Ti2TaC in P63/mmc | PET-OMat-S (machine-learned potential) (remark: doubtful: the cell is unstable against strain in DFT) | bulk modulus B: 157 GPa
ordered Al₀.₅Ga₀.₅ in R-3m, no. 166, biaxially strained by -1.5% in the (0001) plane | PBEsol (remark: doubtful: the k-mesh, or the interpolation on it, may be too coarse) | average volume per atom: 16.6 Å³/atom
RbCoO2 in P63/mmc | LDA+U | electron band mass: 1.20 mₑ
Rh3Pt4 in Immm, +2.4% uniaxial strain along [001] | r2SCAN | average volume per atom: 14.8 Å³/atom
ordered CaSn₀.₅Ge₀.₅O₃ in I4/m, no. 87 | PBEsol | formation energy: -2.31 eV per atom
TiRh in P4/mmm, no. 123 | vdW-DF3-opt2 | formation energy: -0.76 eV per atom; vs measured: TiRh (phase not stated): formation enthalpy -143 kJ/mol (calorimetry at 1400 K, high-temperature mixing calorimetry)
K₄F₃Br in Pmmm, no. 47 | SOGGA11 | computed energy gap: 4.46 eV
HgCN₂ in P2₁/c, no. 14, biaxially strained by -1% in the (001) plane | r2SCAN+rVV10 | average volume per atom: 15.0 Å³/atom; vs measured: unstrained HgCN2 (P21/c): volume 15.25 Å³/atom (diffraction)
Zr₂WSi₂ in P4/mbm, no. 127, biaxially strained by +0.8% in the (001) plane | r2SCAN | DOS near EF (about ±0.2 eV): 0.304 states/eV per atom | strain energy: 2.398 meV/atom | mean in-plane normal stress in the tension-positive convention: 2.811 GPa
Ti₃Ni₃Si₂Ge in P-6, no. 174 | MACE-MPA-0 (machine-learned potential) | formation energy: -0.75 eV per atom
ZnN₆ in C2, no. 5, biaxially strained by +1.6% in the (010) plane | PBEsol | average volume per atom: 14.3 Å³/atom
AgYIn₂I₆ in R3, no. 146 | LAK (remark: doubtful: it includes the strain energy of another functional's geometry) | formation energy: -1.13 eV per atom
Co₃Ni₇ in Amm2, no. 38 | LDA | DOS near EF (about ±0.2 eV): 1.304 states/eV per atom | near-EF spin polarization: -75.02 % | largest single-site spin moment (m_max): 1.596 μB
Fe₂PtAl₃ in P4/mmm, no. 123, [100] axis strained by +2%, remaining dimensions unchanged | r2SCAN | DOS near EF (about ±0.2 eV): 0.678 states/eV per atom | near-EF spin polarization: -42.82 % | largest single-site spin moment (m_max): 1.981 μB | uniaxial stress (tension positive): -8.466 GPa
Sn₄Si₇C in P3m1, no. 156 | vdW-DF | DOS near EF (about ±0.4 eV): 0.128 states/eV per atom
LuCu₅ in P6/mmm, no. 191 | r2SCAN | formation energy: -0.18 eV per atom; vs measured: LuCu5 (F-43m): formation enthalpy -113 kJ/mol, or -0.195 eV per atom (give or take 0.02, by direct synthesis calorimetry)
SrCl₂ in R-3m, no. 166 | HSE06+D3 | average volume per atom: 30.7 Å³/atom; vs measured: SrCl2 (Fm-3m): volume 28.23 Å³/atom (diffraction)
SnSb6Te10 in R-3m | HSEsol | computed energy gap: 0.39 eV
GdSnO in P4/nmm, no. 129 | PBEsol+SOC | magnetic moment per atom: 2.31 μ_B/atom
Mn4Co2GaSi in P-4m2, +2.4% biaxial strain in the (001) plane, other dimensions held | PET-OMat-S (machine-learned potential) | strain energy: 16.11 meV/atom | mean in-plane normal stress in the tension-positive convention: 8.602 GPa
CsInCuSe2 in Cmme | LDA | DOS near EF (about ±0.2 eV): 0.640 states/eV per atom
NbSSe in R3m | SCAN+rVV10 | average volume per atom: 20.9 Å³/atom
LiBrF6 in R-3m | HSE06 | computed energy gap: 5.06 eV
SnWO₅ in C2, no. 5 | PBEsol | computed lowest direct band-gap energy E_dir: 2.437 eV